Calculated properties

* γ-CuI: B3LYP (remark: without LO-TO splitting) highest Γ-point phonon frequency 103 1/cm [experiment: highest zone-centre phonon = 126 cm⁻¹ (300 K, inelastic neutron scattering)]